- LaPd4Sn6 (001) (I-42m, no. 121), slab thickness = 5.0 Å: MACE-MPA-0 (machine-learned potential) E_surf 0.6 J/m²
- AgAuK4P2 (C2/m, no. 12), neutral P vacancy defect, supercell size: 32 atoms, reference: pure elements: r²SCAN E_form 3.2 eV
- LaAuSn (F-43m): r²SCAN+D3(BJ) volume per atom 28 Å³/atom
- rock salt MgSe (Fm-3m, no. 225), Sn dopant on a Se site, 1 out of 27: LC-ωPBE net μ_spin per cell 2 μ_B, max. atomic spin moment ms 0.682 μ_B
- Cu4Mg5Pd (110) (P4/mmm, no. 123), slab thickness = 6.6 Å: PET-OMat-S (machine-learned potential) E_surf 1.0 J/m²
- IrLaZn (P-6m2, no. 187): GGA-PBEsol volume per atom 21 Å³/atom
- B2CoNb (Pnma, no. 62): r²SCAN unit-cell parameter a 5.912 Å, lattice constant b 3.155 Å, c lattice constant 8.134 Å [expt.: a = 6.057, b = 3.127, c = 8.215 Å (diffraction, on the paper's own axes)]
- AlO (I4/mmm, no. 139): MACE-MPA-0+D3(BJ) (machine-learned potential) elastic constant C11 166.2 GPa, elastic constant C12 195.7 GPa, elastic constant C13 53.56 GPa, elastic constant C33 178.8 GPa, elastic constant C44 59.13 GPa
- hexagonal SZn, W dopant on a Zn site, 1 out of 18: HSE calculated largest gap near EF 2.322 eV, calculated HOMO-LUMO energy gap ΔEHL 0.947 eV [expt.: undoped SZn (2H, P63mc): band gap 3.91 eV (2 K, gap at Gamma)]
- MgS2TeZn2 (Imm2, no. 44): GGA-PBEsol calculated Eg 1.0 eV
- W8Mo (I4/mmm): r²SCAN N(E) within ~0.4 eV of EF 0.473 states/eV per atom
- LaCuO3 (Ama2), Ca substituting for La, 1 in 8: PET-OMat-S+D3(BJ) (machine-learned potential) substitution energy 3.4 eV
- PdPt3S4 (P42/m, no. 84), neutral Pt vacancy defect (site 1 of 2), 32 atoms/cell: r²SCAN average outward displacement of the defect's nearest neighbors 0.008 Å, maximum change in position of a host atom 0.049 Å
- TaNbWAl9 (Fmm2): r²SCAN N(E) within ~0.4 eV of EF 0.289 states/eV per atom
- Ta3Al2C (P4132), Rh substituting for Al, 1 in 8: r²SCAN unit-cell parameter a 7.055 Å, average nearest-neighbor distance at the 12-coordinate dopant site 2.845 Å, relative change in volume per atom -0.147 %
- C2MoSi (R3m, no. 160), neutral Mo vacancy defect (site 1 of 2), 32 atoms/cell: r²SCAN N(E) within ~0.4 eV of EF 0.362 states/eV per atom
- Al4Co5Cr (P4/mmm, no. 123): HSE N(E) within ~0.2 eV of EF 0.163 states/eV per atom, spin polarization near EF 45.97 %, max. atomic spin moment ms 1.646 μ_B
- B2 AlIr, Mg dopant on an Al site, 1 out of 16: r²SCAN substitution energy 0.2 eV
- MgS2Te2Zn3 (Pm, no. 6): GGA-PBEsol hole eff. mass (directional harmonic avg.) 0.292 m_0, G_VRH 21.72 GPa, modulus of elasticity (Hill average) 57.61 GPa, Poisson's ratio (Hill) 0.326, aggregate compressional wave velocity VP 4.266 km/s, transverse elastic wave velocity in the polycrystal 2.167 km/s
- MoPt2Ge3 (Pmc21): GGA-PBEsol lowest zone-center optical phonon frequency (negative if imaginary) 68.90 cm^-1
- AsNbO5 (P4/n, no. 85), Sn dopant on a Nb site, 1 out of 4: SCAN0 (remark: doubtful) calculated largest gap near EF 3.292 eV
- Rh2PtIn (P4/mmm): r²SCAN+SOC N(E) within ~0.4 eV of EF 0.844 states/eV per atom
- MoPt5 (P-62m, no. 189), neutral Pt vacancy defect (next to 3 Mo and 9 Pt), 36-atom host supercell, Pt-rich regime: PET-MAD-S 1.6 (machine-learned potential) E_form 1.6 eV
- AgMg4Y (001) (Pmma, no. 51), slab thickness = 15.3 Å: r²SCAN N(E) within ~0.2 eV of EF 0.585 states/eV per atom